Formula & Space group & System & experimental value & Functional & Remark & Result \\
\hline
monoclinic Al1 Cs1 F4 H4 O2 & C2/c & point defect V_{F}^{0} (site 1 of 2), 24-atom supercell, referenced to the pure elements & - & optPBE-vdW & doubtful: it includes the strain energy of another functional's geometry & formation energy E_f 6.66 eV \\
orthorhombic Al3 Co3 Hf1 Ru3 Zr2 & Imm2 & - & - & HSE & - & mixing energy relative to HfRuCoAl and ZrRuCoAl in the F-43m structure 0.114 meV atom⁻¹ \\
rhombohedral Al1 In6 N7 & R3m & - & - & r²SCAN & - & cell length a 3.469 Å; unit cell dimension c 59.84 Å \\
theta-aluminum(III) oxide & C2/m & point defect Re_{Al} (4-fold site), on 1 of 12 sublattice sites & - & LDA & - & calculated E_gap (HOMO-LUMO) 0.539 eV \\
enargite-type copper selenophosphate & - & - & band gap = 1.35 eV (optical band gap) & HSE12 & - & calculated maximum gap around the Fermi energy 1.725 eV; calculated E_gap (HOMO-LUMO) 1.725 eV \\
monoclinic As2 Ga3 In3 Sb4 & Cm & - & - & LDA & - & calculated E_gap (HOMO-LUMO) 0.000 eV \\
tetragonal Au1 Cr1 Pd2 & P4/mmm & - & - & HSE & - & mean atomic volume 15.7 Å3/atom \\
CaAg2In & P63/mmc & (10-10) surface, 8.2 Å film & - & GGA-PBEsol & - & vacuum work function 3.46 eV \\
tetragonal Ag2 Sb1 Sc1 & P4/mmm & - & - & HSEsol & - & DOS within ~0.4 eV of EF 0.215 states/eV per atom \\
orthorhombic As1 Ga1 In1 Sb1 & Pmm2 & point defect As_{i}^{0}, 24-atom supercell, referenced to the pure elements & - & vdW-DF3-opt2 & doubtful: it includes the strain energy of another functional's geometry & formation energy E_f 2.27 eV \\
rhombohedral K3 Na3 Nb8 O35 P5 & R32 & point defect Cl_{O} (site 6 of 7), on 1 of 35 sublattice sites & - & LDA & - & DOS within ~0.4 eV of EF 0.168 states/eV per atom \\
B2 IrAl & Pm-3m & point defect Sb_{Al}, on 1 of 16 sublattice sites & - & r²SCAN & - & cell length a 3.016 Å; mean distance between the dopant and its 8 nearest neighbours 2.645 Å; lattice volume change on a per-atom basis 2.235 % \\
rhombohedral S4 Se4 Sn3 W1 & R3m & point defect Cl_{S} (next to 3 Sn), on 1 of 8 sublattice sites & - & HSE & doubtful: the average over energy may be far from the value at the Fermi level itself, and can even change the other way & DOS within ~0.4 eV of EF 0.260 states/eV per atom \\
TiVO4 & C2/m & (001) surface, 18.5 Å film & - & GGA-PBEsol & - & vacuum work function 5.50 eV \\
orthorhombic Al2 Co1 O8 Te1 & Cmmm & - & - & r²SCAN & - & cell length a 6.136 Å; b-axis length 6.355 Å; unit cell dimension c 5.802 Å \\
ZrSe3 & P21/m & Fe substituting for Zr, 1 in 8 & - & r²SCAN+rVV10 & - & net spin magnetisation per cell 4 μ_B; maximum atom-resolved spin moment 3.443 μ_B \\